1. tetragonal YSi2, Gd atom occupying an Y lattice site (GdY), 1 in 10: r2SCAN ΔE_sub 0.01 eV
2. rock-salt PbTe (Fm-3m), (110) surface, 9.1 Å film: r²SCAN+rVV10 IP 4.95 eV [experiment: PbTe (Fm-3m): ionisation energy = 5 eV (sum of gap and electron affinity)]
3. Ag2Cu4Al (11-20) (R3m), 4.1 Å film: optB88-vdW work function φ 4.36 eV
4. LiNbO3-type ZnSnO3 (R3c): PBEsol lattice parameter a 5.286 Å, lattice constant c 14.03 Å, density ρ 6.812 g/cc, avg. NN distance r_NN 2.010 Å, average nearest-neighbor distance around Zn (CN = 3) 1.999 Å [experiment: a = 5.262, c = 14.003 Å (powder)]
5. Te (001) (Pm-3m), 9.7 Å film: r2SCAN (remark: doubtful) work function φ 4.47 eV [experiment: Te (P3121): work function = 4.8 eV (photoelectric)]
6. MgCrO4 (C2/m), P atom occupying an O lattice site (PO) (site 3 of 5), 1 in 32: MS0 (remark: doubtful) calculated largest gap near E_F 0.774 eV
7. Cs2In2As2O (010) (C2/m), 10.8 Å film: r2SCAN surface energy σ 0.48 J m-2
8. Ta3CN2 (P-6m2), Si atom occupying a C lattice site (SiC), 1 in 8: BLYP DOS within ~0.4 eV of E_F 0.422 states/eV per atom
9. Cd3Se2Te (P31m), Al atom occupying a Cd lattice site (AlCd) (next to 4 Se), 1 in 18: r2SCAN lattice parameter a 7.693 Å, lattice constant c 7.223 Å, avg. dopant–NN distance (4 neighbors) 2.456 Å, volume change per atom -0.315 %
10. WVO4 (010) (Pmn21), 9.4 Å film: HSE12s calculated energy gap 0.00 eV
11. Ti10PdSb5 (C2), neutral Sb-site vacancy (VSb) (next to 10 Ti), 32-atom cell: r2SCAN DOS within ~0.4 eV of E_F 0.992 states/eV per atom
12. Ta3CSe3, neutral Ta-site vacancy (VTa) in a sheet, 28-atom cell, from the pure elements: PBEsol E_f 4.21 eV